With HSE06, we obtain for RbKVSeS2 in C2/m a calculated direct gap Eg^dir of 2.15 eV and a calculated Eg^SOC of 1.99 eV.

Experiment gives Sr2InSbO6 (P21/c) a band gap of 4.2 eV (powder, diffuse reflectance). Calculations on Sr₂InSbO₆ in C2/m, no. 12 with HSE06 yield a calculated direct gap Eg^dir of 3.54 eV, a calculated Eg^SOC of 3.50 eV and a calculated lowest direct energy gap with spin–orbit effects of 3.55 eV.